First-principles data

## tungsten trioxide (#129)
GW (G0W0 from PBE) results
calculated band gap: 1.1 eV
experiment: WO3 (γ, monoclinic I): band gap 2.6 eV (298 K)

## (1 1 0)-oriented SnPtS₄ surface (#74), thickness t = 10.2 Å
DFT (LDA) results
electron affinity: 5.5 eV

## Co7Al9 (Pm-3m), neutral Co vacancy (site 2 of 3), 32-atom cell, Co-rich
DFT-PBEsol results
formation energy: 1.4 eV

## ordered In₀.₂₅Ga₀.₇₅Te (#156), In-site Pb (Pb_In), 1 of 4 replaced
rev-vdW-DF2 results
remark: doubtful: it includes the strain energy of another functional's geometry
substitution energy: 0.9 eV

## loellingite iron diarsenide, neutral Fe on the As site (Fe_As), 24 atoms/cell
DFT-PBE results
net spin moment of the cell: 3 μB
largest spin moment on one atom: 2.654 μB

## VNbAs₂Br₂, 2D sheet
optB86b-vdW results
density of states within about 0.4 eV of the Fermi level: 0.680 states/eV per atom
spin polarisation near the Fermi level: -8.81 %
largest spin moment on one atom: 0.662 μB

## (1 1 0)-oriented Fe₃NiB₂ surface (#42), thickness t = 3.5 Å
DFT-PBE results
net magnetic moment: 1.1 μB per atom

## PbBr2 (Cmce), sheet, 3 layers
DFT (LDA) results
ionization potential: 6.9 eV

## Cs2AgInBr2Cl4 (I4/mmm)
MACE-MPA-0 (machine-learned potential) results
remark: doubtful: the cell and its end members may not have kept one structure
energy of mixing from Cs2AgInBr6 and Cs2AgInCl6 in the Fm-3m structure: 5.901 meV/atom

## FeB-type hafnium monosilicide, neutral Hf vacancy defect (Vac_Hf), 32 atoms/cell
DFT-r2SCAN results
density of states within about 0.4 eV of the Fermi level: 0.333 states/eV per atom

## (0 1 0)-oriented TiTaGe₂ surface (#38), thickness t = 7.6 Å
DFT-PBE results
mean distance to the nearest neighbour: 2.650 Å
distance between the film's outermost nuclei: 5.965 Å
shortest distance between two atoms: 2.620 Å

## (0 0 1)-oriented orthorhombic platinum silicide surface, thickness t = 6.0 Å
DFT-PBE results
mean distance to the nearest neighbour: 2.429 Å
distance between the film's outermost nuclei: 4.954 Å
shortest distance between two atoms: 2.407 Å

## (101̄0)-oriented RuNi surface (#166), thickness t = 6.0 Å
DFT-r2SCAN results
remark: doubtful: it includes the strain energy of another functional's geometry
surface energy: 2.7 J/m²

## VCo₃ (#139)
DFT-PBEsol results
volume: 11 Å³ per atom
experiment: VCo3 (P6/mmm): volume 11.21 Å³/atom (diffraction)

## PtMn (P4/mmm)
DFT-PBEsol results
remark: not the ground state
density of states within about 0.2 eV of the Fermi level: 0.618 states/eV per atom
mean Fermi velocity: 4.818 10⁵ m/s
spin polarisation near the Fermi level: -6.06 %
largest spin moment on one atom: 3.625 μB
experiment: ordered moment 4.3 μB (tetragonal, for Mn, 290 K)

## HfTiS4 (Pc)
revPBE results
hole mass (harmonic mean over directions): 0.410 m_e

## In₄P₃N (#215)
DFT-r2SCAN results
remark: doubtful
density of states within about 0.4 eV of the Fermi level: 0.034 states/eV per atom

## MgCd₂ZnS₄ (#156), neutral S vacancy defect (Vac_S) (next to 1 Mg and 3 Zn), 32 atoms per supercell, pure elements as reference
MACE-MPA-0+D3(BJ) (machine-learned potential) results
formation energy: 4.2 eV

## K6Si2O7 (P21/c), N substituting for O (site 3 of 4), 1 in 14
r2SCAN+D3(BJ) results
remark: doubtful: it includes the strain energy of another functional's geometry
substitution energy: 5.3 eV

## B20 PtAl
DFT-PBE results
remark: doubtful
density of states within about 0.2 eV of the Fermi level: 0.180 states/eV per atom

## Ti3GaAl2 (P2/m), (001) surface, 20.8 Å film
DFT (LDA) results
remark: doubtful: it includes the strain energy of another functional's geometry
surface energy: 2.0 J/m²

## Sr2TiSnO6 (I4/m), (100) surface, 11.3 Å film
PBE0 results
calculated smallest direct gap: 4.974 eV

## (112̄0)-oriented diniobium carbide surface (#164), thickness t = 4.7 Å
DFT-PBE results
mean distance to the nearest neighbour: 2.098 Å
distance between the film's outermost nuclei: 2.975 Å
shortest distance between two atoms: 2.066 Å

## In₂GaAlSb₄ (#8)
PET-OMat-S (machine-learned potential) results
volume: 33 Å³ per atom

## ordered Mg₀.₅Zn₀.₅O, film, in (110) orientation,, t_film ≈ 8 Å, surface ∥ parent {100}_cubic
WC results
electron affinity: 3.3 eV

## (1 1 0)-oriented cristobalite-like germanium diselenide surface (#122), thickness t = 6.1 Å
HSE06@PBE results
calculated smallest direct gap: 2.019 eV
experiment: bulk GeSe2 (P21/c): band gap 2.5 eV (crystalline)

## L10 NiFe (P4/mmm), (110) surface, 7.0 Å film
DFT-PBEsol results
surface energy: 2.8 J/m²

## Pt2Mo-type VNi2 (Immm), (010) surface, 3.5 Å film
DFT-PBEsol results
surface energy: 3.2 J/m²

## diaspore (HAlO2) (Pnma), (010) surface, 5.7 Å film
DFT-PBEsol results
ionization potential: 7.2 eV

## calcium plumbate (#55)
DFT-PBEsol results
volume: 14 Å³ per atom
experiment: volume 13.73 Å³/atom (diffraction)

## SiGe7 (P-43m)
DFT-PBE results
volume: 23 Å³ per atom

## ilmenite-type MnNiO₃, neutral O self-interstitial (Oᵢ), 40 atoms/cell
DFT-r2SCAN results
largest shift of a host atom: 0.682 Å